First-principles data

HSE06+D3 gives C10H8N6 (P21, monoclinic) (at 1 GPa) a volume of 9.8 A^3/atom. In experiments on C10H8N6 (P21) at ambient pressure, the volume is 9.85 Å³/atom (296 K, diffraction).

SevenNet-l3i5 (machine-learned potential) gives Pb7S5Se2 (R-3m) (at 2 GPa) a volume of 26.9 A^3/atom.

MACE-MPA-0 (machine-learned potential) gives InO3Sc (R-3, rhombohedral) a volume of 13.5 A^3/atom.

BEEF-vdW predicts that Cu3InSe6 (Cmmm) has a volume of 22.8 A^3/atom.

DFT-r2SCAN predicts that MoGaF6 (Fm-3m) has a volume of 15.3 A^3/atom.

SOGGA11 predicts that Ag8Al (I4/mmm, tetragonal) has a volume of 18.2 A^3/atom.

DFT-r2SCAN predicts that NiV2 (I4/mmm, tetragonal) has a volume of 12.4 A^3/atom.

PET-OMAD-S (machine-learned potential) predicts that AlInSb2 (R3m, rhombohedral) (-1% biaxial strain in the (0001) plane) has a volume of 31.3 A^3/atom.